Computed values

Ca2TaTiO6 (R3) / r²SCAN / N(E) within ~0.2 eV of E_F 0.262 states/eV per atom
W5Al2C3 (R-3m) / SG4 / N(E) within ~0.2 eV of E_F 0.627 states/eV per atom
InSnSe (R-3m) / rev-vdW-DF2 / enthalpy of formation -0.27 eV per atom
Zr6GeSb (Pm-3), on the lattice of Nb6GeSb / r²SCAN / average distance from each atom to its closest neighbor 2.622 Å / average distance from the Zr site to its 14 nearest neighbors 3.033 Å
Ni3Au2AgSb2 (Amm2) / PET-OMat-S (machine-learned potential) / lowest q = 0 optical phonon frequency ν_opt (minus sign if imaginary) 24.13 cm⁻¹
Cu3AuS2 (R32) / MACE-MPA-0 (machine-learned potential) / K_0 32 GPa
Al2CS (R-3m) / optB88-vdW / calculated band gap 0.00 eV
Ba2Zn2In (C2/c) / r²SCAN (remark: doubtful: two programs disagree under PBEsol) / unit-cell edge length a 10.83 Å / c-axis lattice parameter 8.980 Å / average distance from the In site to its 4 nearest neighbors 2.985 Å
Ti4Ni3 (P6/mmm) / BEEF-vdW / volume per atom 13.9 Å3/atom
C6H6BIO2 (P-1), at 1 GPa / HSE06+D3 / calculated direct band gap 4.274 eV
A15 V3Ge (Pm-3n), +3% uniaxial strain along [110], other dimensions held / r²SCAN / N(E) within ~0.2 eV of E_F 1.354 states/eV per atom / E_strained − E_unstrained 9.757 meV/atom / stress along the uniaxial loading direction (positive for tension) 7.864 GPa
Sr4Sn3O10 (I4/mmm), +2.4% biaxial strain in the (100) plane / GGA-PBEsol / conduction-band effective mass 0.28 m_e
wurtzite AlN / r²SCAN / volume per atom 10.4 Å3/atom [lab value: volume = 10.43 Å³/atom (diffraction)]
Cu2AuAl (P4/mmm), on the lattice of Pd2AuAl / HSE12s / N(E) within ~0.2 eV of E_F 0.236 states/eV per atom / mean magnitude of the group velocity on the Fermi surface 11.78 10⁵ m/s
CoFe2Ni9 (P4/mmm) / MACE-MPA-0 (machine-learned potential) (remark: without LO-TO splitting) / ω_max(Γ) 266 cm⁻¹
FeSi-type RuSi (P2_13), +0.75% biaxial strain in the (111) plane / HSE06 / calculated direct band gap 0.867 eV [lab value: unstrained RuSi (P213): band gap = 0.26 eV (electrical transport)]
MnScSb2 (P-3m1) / r²SCAN / C12 41.87 GPa / C13 46.27 GPa / C33 108.2 GPa / C44 51.23 GPa / largest atomic spin magnetic moment 4.085 μB / Poisson's ratio from the Hill-averaged bulk and shear moduli 0.267
In2Ga2SSe5 (P-3m1) / LAK (remark: doubtful: it includes the strain energy of another functional's geometry) / enthalpy of formation -0.54 eV per atom
2H-SnS2, +2.4% shear strain between [1-100] and [11-20] / LDA / conduction-band effective mass 0.42 m_e
Ta2Fe3Co (R-3m), spins parallel / r²SCAN / magnetic moment 1.44 μB/atom
LiHf2Cl6 (P-31m) / HSE06 / volume per atom 21.9 Å3/atom
TaCo2 (Fd-3m), +1.5% biaxial strain in the (001) plane / AM05 / N(E) within ~0.2 eV of E_F 1.413 states/eV per atom / spin polarization near the Fermi level -18.45 % / largest atomic spin magnetic moment 0.327 μB / E_strained − E_unstrained 7.171 meV/atom / mean in-plane normal stress in the tension-positive convention 6.344 GPa
PtAu4In (P-6m2) / MACE-MPA-0 (machine-learned potential) / volume per atom 18.5 Å3/atom
Zr2RuGe2 (P4/mbm), +0.5% uniaxial strain along [110] / GGA-PBEsol / volume per atom 17.1 Å3/atom
W3CrO12 (Cm), at 15 GPa / HSE06 / calculated band gap 2.19 eV
CeRuSbO (P4/nmm) / MS1 / magnetic moment 0.22 μB/atom
SbB3P3As (Cm) / GGA-PBEsol / enthalpy of formation 0.17 eV per atom
PtIn2GeO6 (R3), +3.6% uniaxial strain along [0001], other dimensions held / HSE06 / E_strained − E_unstrained 9.689 meV/atom / stress along the uniaxial loading direction (positive for tension) 7.648 GPa
Mg2Y3Tl (P-3m1) / r²SCAN / volume per atom 27.1 Å3/atom
InAsO4 (P2_1/c) / GGA-PBEsol / lowest q = 0 optical phonon frequency ν_opt (minus sign if imaginary) 95.69 cm⁻¹
CdSiO3 (Pnma) / MACE-MPA-0 (machine-learned potential) / volume per atom 9.5 Å3/atom [lab value: CdSiO3 (P21/c): volume = 12.62 Å³/atom (293 K, diffraction)]
Zr3O (R-3c) / HSE06 / calculated band gap 0.00 eV